{"formula": "MgTi2B6", "sg": "P6/mmm", "case": "at the lattice parameters of MgSc2B6", "xc": "r2SCAN+SOC", "DOS near EF (about ±0.2 eV) [states/eV per atom]": 0.245}
{"formula": "ordered Sn0.375Si0.125Ge0.5", "sg": "Amm2", "xc": "GFN1-xTB (tight binding)", "lowest optical phonon frequency at Γ (imaginary shown as negative) [cm⁻¹]": 32.76}
{"formula": "ordered Cd0.6Zn0.4Te", "sg": "R3m", "case": "-1.5% [11-20] uniaxial strain", "xc": "PBEsol", "remark": "without LO-TO splitting", "highest-frequency Γ mode without LO–TO splitting [cm⁻¹]": 187}
{"formula": "Y2HfZrN2O4", "sg": "C2", "xc": "r2SCAN", "electron band mass [mₑ]": 0.63}
{"formula": "Li5Pt", "sg": "P-62m", "xc": "PBEsol", "formation energy from the elements [eV per atom]": -0.24}
{"formula": "NaGeAs", "sg": "P6_3mc", "xc": "WC", "formation energy from the elements [eV per atom]": -0.29}
{"formula": "LiZrRhSn", "sg": "F-43m", "case": "-1.5% biaxial strain in the (001) plane", "xc": "LDA", "strain energy [meV/atom]": 4.799, "mean in-plane stress (negative in compression) [GPa]": -3.205}
{"formula": "K3Ag3As2", "sg": "R-3m", "xc": "r2SCAN+D4", "mean electronic dielectric constant ε∞": 7.369, "long-wavelength refractive index n∞ averaged over polarisation directions": 2.715}
{"formula": "MoSi2-type Ti2Pd", "sg": "I4/mmm", "case": "-1.5% biaxial strain in the (100) plane", "xc": "r2SCAN", "lowest optical phonon frequency at Γ (imaginary shown as negative) [cm⁻¹]": 155.6}
{"formula": "Mo3S4SeTe", "sg": "Cm", "case": "at 6 GPa", "xc": "r2SCAN+D3(BJ)", "volume [Å³ per atom]": 17.9}
{"formula": "EuMg2Ag", "sg": "Cmcm", "xc": "PET-OMat-S (machine-learned potential)", "G_Hill [GPa]": 17.21, "polycrystalline Young's modulus (Hill) [GPa]": 44.29, "frequency of the highest optical mode at Γ in the computed cell [cm⁻¹]": 220.6, "ν (Hill average)": 0.286, "isotropic aggregate VP [km/s]": 3.401, "transverse acoustic velocity vT in polycrystalline form [km/s]": 1.860}
{"formula": "low cristobalite (silica)", "case": "+2% isotropic strain within the (100) plane", "xc": "HSE06", "volume [Å³ per atom]": 15.9, "expt.": "unstrained SiO2 (P41212): volume = 14.27 Å³/atom (diffraction)"}
{"formula": "SrAl2Y", "sg": "Fm-3m", "xc": "TPSS", "DOS near EF (about ±0.2 eV) [states/eV per atom]": 0.601, "average band velocity magnitude at EF [10⁵ m/s]": 5.106}
{"formula": "K3ZnF6", "sg": "P-1", "case": "+3% isotropic strain within the (001) plane", "xc": "SOGGA", "remark": "doubtful: a missing or small moment may come from starting with too little spin, or none", "theoretical bandgap [eV]": 0.00}
{"formula": "Nb4GeSiN2", "sg": "P-6m2", "xc": "HISS+SOC", "DOS near EF (about ±0.2 eV) [states/eV per atom]": 0.371}
{"formula": "Cd3SeTe2", "sg": "Pmm2", "xc": "r2SCAN", "formation energy from the elements [eV per atom]": -0.62}